With DFT (r2SCAN), we obtain for dicalcium silicate [P-42m] a r2SCAN-calculated ε_inf of 2.65. With DFT (r2SCAN), we obtain for α-PbO2-type germanium dioxide [Pbcn] a r2SCAN-calculated ε_inf of 4.11. In the lab, GeO2 (P42/mnm) shows an electronic permittivity of 4.4 (along c). With DFT (r2SCAN), we obtain for silver tungsten oxide (Ag26W7O34) [P2] a r2SCAN-calculated ε_inf of 6.05. Calculations on Be2As2O7 [P-1] with DFT (r2SCAN) yield a r2SCAN-calculated ε_inf of 3.70. With DFT (r2SCAN), we obtain for LuB3O6 [Pca21] a r2SCAN-calculated ε_inf of 3.38. Calculations on germanium nitride [I-43d] with DFT (r2SCAN) yield a r2SCAN-calculated ε_inf of 5.31. With DFT (r2SCAN), we obtain for aluminum phosphate [I-4] a r2SCAN-calculated ε_inf of 2.09. In experiments on AlPO4 (P3221), the electronic permittivity is 2.35 (along c, optical value quoted from Weber's handbook). Calculations on hollandite TiO2 [I4/m] with DFT (r2SCAN) yield a r2SCAN-calculated ε_inf of 5.09. In the lab, TiO2 (rutile, P42/mnm) shows an electronic permittivity of 7.37 (weighted mean over directions). With DFT (r2SCAN), we obtain for ScPO4 [I41/a] a r2SCAN-calculated ε_inf of 3.92. With DFT (r2SCAN), we obtain for BiHg3SeS3Br [P213] a r2SCAN-calculated ε_inf of 6.08. Calculations on beryllium oxide [P42/mnm] with DFT (r2SCAN) yield a r2SCAN-calculated ε_inf of 2.88. As measured, BeO (wurtzite, P63mc) has an electronic permittivity of 2.95. With DFT (r2SCAN), we obtain for gallium oxide [Cc] a r2SCAN-calculated ε_inf of 3.12. Measurements on Ga2O3 (β, C2/m) find an electronic permittivity of 3.57. With DFT (r2SCAN), we obtain for potassium stannate [Pnma] a r2SCAN-calculated ε_inf of 2.91. Calculations on SiN2 [Pa-3] with DFT (r2SCAN) yield a r2SCAN-calculated ε_inf of 5.19. With DFT (r2SCAN), we obtain for CaSeO4 [I41/a] a r2SCAN-calculated ε_inf of 3.11. With DFT (r2SCAN), we obtain for lithium strontium phosphide (LiSrP) [P-6m2] a r2SCAN-calculated ε_inf of 7.06. Calculations on BaCuCdAlSe4 [I-4] with DFT (r2SCAN) yield a r2SCAN-calculated ε_inf of 7.49. Calculations on barium oxide [P63mc] with DFT (r2SCAN) yield a r2SCAN-calculated ε_inf of 3.49. Measurements on BaO (Fm-3m) find an electronic permittivity of 4 (square of refractive index). Calculations on zinc titanium oxide (Zn2Ti3O8) [P3] with DFT (r2SCAN) yield a r2SCAN-calculated ε_inf of 3.83. Calculations on SrCO3 [P63/m] with DFT (r2SCAN) yield a r2SCAN-calculated ε_inf of 2.37. With DFT (r2SCAN), we obtain for MgGa2SiAs4 [I-42m] a r2SCAN-calculated ε_inf of 10.32. With DFT (r2SCAN), we obtain for Si5P6H14 [I213] a r2SCAN-calculated ε_inf of 1.48. Calculations on MgS [P-43m] with DFT (r2SCAN) yield a r2SCAN-calculated ε_inf of 3.31. Measurements on MgS (rock-salt, Fm-3m) find an electronic permittivity of 5.11. Calculations on lithium tetraiodogallate [P21/c] with DFT (r2SCAN) yield a r2SCAN-calculated ε_inf of 4.03.